Computed values

crystal; space group; theory; theoretical band gap [eV]; measured
LaAuSb₂; P4/nmm; r²SCAN+rVV10; 0.00; band gap = 0 eV (a metal, no gap)
Na₂SnSe₂; P3̄m1; DFT-HSE06; 1.37; -